First-principles data

| Formula | Space group | Case | Functional | Remark | Atomic volume [Å³/atom] | experiment |
|---|---|---|---|---|---|---|
| CoMoRuAu | F-43m | external pressure of 2 GPa | PET-OMat-S (machine-learned potential) | - | 14.7 | - |
| O3-NaVS2 | R-3m | - | revPBE | not the ground state | 19.0 | NaVS2 (R3m): volume = 16.98 Å³/atom (diffraction) |
| Dy2GdTl5 | Cmcm | - | PBE+U | - | 27.5 | - |
| ScVSi2 | Pmn21 | +2% biaxial strain in the (001) plane | DFT-LDA | - | 15.1 | - |
| Pb2WTeO8 | I-4 | - | SevenNet-0 (machine-learned potential) | - | 15.8 | - |
| Sb2GaPAs2 | Imm2 | - | PBE+D3(BJ) | - | 26.9 | - |
| PbBr2 | Cmce | - | rev-vdW-DF2 | - | 36.2 | PbBr2 (Pnma): volume = 30.34 Å³/atom (diffraction) |
| ordered In0.5Ga0.25Al0.25N | Pm | uniaxially strained by +2% along [001] | GFN1-xTB (tight binding) | - | 15.0 | - |
| ZrTi2GeO8 | P2 | - | DFT-LDA | - | 11.6 | - |
| Ca4AsBiO | I4mm | - | MACE-MPA-0 (machine-learned potential) | - | 25.5 | - |
| ordered LiGa0.5Al0.5O2 | C2/m | - | DFT (PBE) | - | 8.7 | - |
| Hf2NbN3 | Cmmm | - | DFT (PBEsol) | - | 11.1 | - |
| YSi2 | P6/mmm | under biaxial strain of +2% in the (0001) plane | DFT-LDA | - | 18.5 | unstrained YSi2 (P6/mmm): volume = 17.71 Å³/atom (diffraction) |
| ordered AlP0.25As0.75 | Pmm2 | - | DFT (PBEsol) | - | 22.3 | - |
| CoAlO3 | R-3 | at 6 GPa | PET-MAD-S 1.6 (machine-learned potential) | - | 8.3 | - |
| LaYRu6Sn4 | P6/mmm | - | DFT (PBE) | - | 20.1 | - |